BaBi2HfO6 in R3, shear strain of +1.5% between the [0001] and [1-100] directions by HSE06 → theoretical band gap 4.08 eV
In2Cu2Sn3 in I4/mmm by PET-OMat-S (machine-learned potential) → formation energy 0.10 eV/atom
Mn2CrSe4 in P-42m, using the Cu2CrSe4 cell parameters by r2SCAN+rVV10 → magnetic moment 1.43 μB/atom
HfNbF6 in Fm-3m by PBEsol (remark: doubtful: a missing or small moment may come from starting with too little spin, or none) → theoretical band gap 0.00 eV
L12 Fe3Pt in Pm-3m, +4.5% uniaxial strain along [110], other dimensions held by PBEsol (remark: doubtful: the cells may differ in a second way, such as a distortion that only some of them made, so their differences needn't come from the stated change) → density of states within about 0.2 eV of the Fermi level 1.052 states/eV per atom
HI in Pnma by HSE06+BSE → binding energy of the lowest direct exciton 1.455 eV, energy of the lowest bright exciton 3.727 eV, refractive index at 589 nm with excitons 1.965
CoAu5 in P4/mmm, -0.75% biaxial strain parallel to (001) by rev-vdW-DF2+SOC → magnetic moment 0.29 μB/atom
MgLa2HfO6 in R-3, using the MgLa2GeO6 cell parameters by evGW0@PBEsol → theoretical smallest direct gap 8.413 eV
Ca3GeO in Imma, +2% strain applied along the [100] axis by HSE06 → longest distance from Ca to its first shell of neighbours 2.386 Å, mean transverse strain -0.316 %
KZr3O6 in Cm by HSE06 → density of states within about 0.2 eV of the Fermi level 0.180 states/eV per atom
MnC18N5H16O4 in P-1, +3% strain applied along the [001] axis by r2SCAN+SOC → largest spin moment on one atom 3.647 μB, largest orbital moment on one atom, in size 0.016 μB
USb in P6_3/mmc, from an initial WZ structure by r2SCAN (remark: doubtful) → shear modulus (Hill average) 7.09 GPa, Young's modulus (Hill average) 19.31 GPa, Poisson's ratio (Hill average) 0.362
Sc3In3Sb2S4 in P-1 by PET-OMat-S (machine-learned potential) → shear modulus (Hill average) 21.60 GPa, Young's modulus (Hill average) 55.25 GPa, Poisson's ratio (Hill average) 0.279, longitudinal speed of sound in a polycrystal 3.860 km/s, transverse speed of sound in a polycrystal 2.137 km/s, elastic Debye temperature 242.7 K
rock-salt CaO in Fm-3m, -3.6% biaxial strain parallel to (110) by rigid-ion Morse (force field) → volume 13.0 Å³/atom [experiment: unstrained CaO (Fm-3m): volume 13.92 Å³/atom (300 K, diffraction)]
Ca2ScRuO6 in C2/m, using the Sr2ScRuO6 cell parameters by HSE06 → mean distance to the nearest neighbour 2.066 Å, mean distance from the Ca site to its 12 nearest neighbours 2.836 Å
Sn2Te3 in R-3m, +1.5% biaxial strain in the (0001) plane by r2SCAN+rVV10 (remark: doubtful: it relaxed to a cell whose proportions differ from the given one's by over 8%) → volume 33.1 Å³/atom